1. NpSi (P21/m, No. 11): DFT (PBEsol) (remark: doubtful: this method may have relaxed the cell to another structure than the given one) unit-cell edge length a 4.821 Å, unit cell dimension b 3.584 Å, lattice constant c 8.589 Å, density 11.86 g/cm3, nearest-neighbor distance averaged over all atoms 2.632 Å, shortest Np–X distance (X in the first shell) 2.842 Å
2. stibnite S3Sb2 (Pnma, No. 62): r2SCAN+D3(BJ) unit-cell edge length a 11.44 Å, unit cell dimension b 3.834 Å, lattice constant c 11.16 Å, density 4.610 g/cm3, nearest-neighbor distance averaged over all atoms 2.506 Å [experimental value: a = 11.311, b = 3.836, c = 11.229 Å (diffraction, on the paper's own axes), density 4.64 g/cm³ (288 to 298 K)]
3. Ag4Cd2SiGeS8 (Pm), -2% biaxial strain in the (001) plane: HSE06 hybrid DFT unit-cell edge length a 6.501 Å, unit cell dimension b 7.610 Å, lattice constant c 7.260 Å, density 4.686 g/cm3, nearest-neighbor distance averaged over all atoms 2.304 Å, shortest Si–X distance (X in the first shell) 2.120 Å
4. KO4Se (P-1, No. 2), uniaxially strained by +0.75% along [100]: HSE06 hybrid DFT unit-cell edge length a 5.439 Å, unit cell dimension b 6.248 Å, lattice constant c 6.942 Å, density 2.757 g/cm3, nearest-neighbor distance averaged over all atoms 1.769 Å, shortest O–X distance (X in the first shell) 1.447 Å
5. cubic GeSe, pressurized to 2 GPa: r2SCAN+rVV10 unit-cell edge length a 5.538 Å, density 5.929 g/cm3, nearest-neighbor distance averaged over all atoms 2.769 Å, shortest Ge–X distance (X any atom) 2.769 Å [experimental value: GeSe (high-temperature cubic B1, Fm-3m) at ambient pressure: a = 5.73 Å; GeSe (orthorhombic, Pnma) at ambient pressure: density 5.6 g/cm³ (298 K)]
6. Cd5OTe4 (I-4m2, No. 119), uniaxially strained by -2.4% along [001]: r2SCAN meta-GGA unit-cell edge length a 4.526 Å, lattice constant c 29.22 Å, density 6.037 g/cm3, nearest-neighbor distance averaged over all atoms 2.670 Å, shortest Cd–X distance (X in the first shell) 2.334 Å, largest Cd–ligand distance in the first coordination shell 2.815 Å
7. Bi2OSr5Te (P4/mmm, No. 123), pressurized to 4.5 GPa: r2SCAN meta-GGA unit-cell edge length a 4.832 Å, lattice constant c 11.76 Å, density 6.047 g/cm3, nearest-neighbor distance averaged over all atoms 2.909 Å, shortest Te–X distance (X in the first shell) 3.107 Å, largest Te–ligand distance in the first coordination shell 3.417 Å
8. AgCo2Cu (P4mm, No. 99): r2SCAN meta-GGA unit-cell edge length a 2.638 Å, lattice constant c 7.297 Å, density 9.457 g/cm3, nearest-neighbor distance averaged over all atoms 2.500 Å
9. BiSc5Se4 (Immm, No. 71), biaxially strained by -1% in the (001) plane: r2SCAN meta-GGA unit-cell edge length a 3.904 Å, unit cell dimension b 5.544 Å, lattice constant c 19.83 Å, density 5.801 g/cm3, nearest-neighbor distance averaged over all atoms 2.731 Å, shortest Bi–X distance (X in the first shell) 2.772 Å
10. Zr3Nb3Ir2 (Pmm2): r2SCAN meta-GGA unit-cell edge length a 5.229 Å, unit cell dimension b 5.311 Å, lattice constant c 5.266 Å, density 10.64 g/cm3, nearest-neighbor distance averaged over all atoms 2.685 Å, shortest Nb–X distance (X in the first shell) 2.594 Å
11. orthorhombic O3W (Pbcn, No. 60), biaxially strained by -1% in the (001) plane: HSE06 hybrid DFT unit-cell edge length a 7.474 Å, unit cell dimension b 7.650 Å, lattice constant c 7.683 Å, density 7.010 g/cm3, nearest-neighbor distance averaged over all atoms 1.777 Å, shortest W–X distance (X in the first shell) 1.762 Å [experimental value: unstrained O3W (rhombic, Pbcn): density 7.16 g/cm³]
12. In7Te10 (R32), at 4.5 GPa: r2SCAN meta-GGA unit-cell edge length a 14.36 Å, lattice constant c 18.48 Å, density 6.278 g/cm3, nearest-neighbor distance averaged over all atoms 2.740 Å, shortest Te–X distance (X in the first shell) 2.703 Å, largest Te–ligand distance in the first coordination shell 2.833 Å [experimental value: In7Te10 (R32) at ambient pressure: a = 14.873, c = 18.91 Å (diffraction)]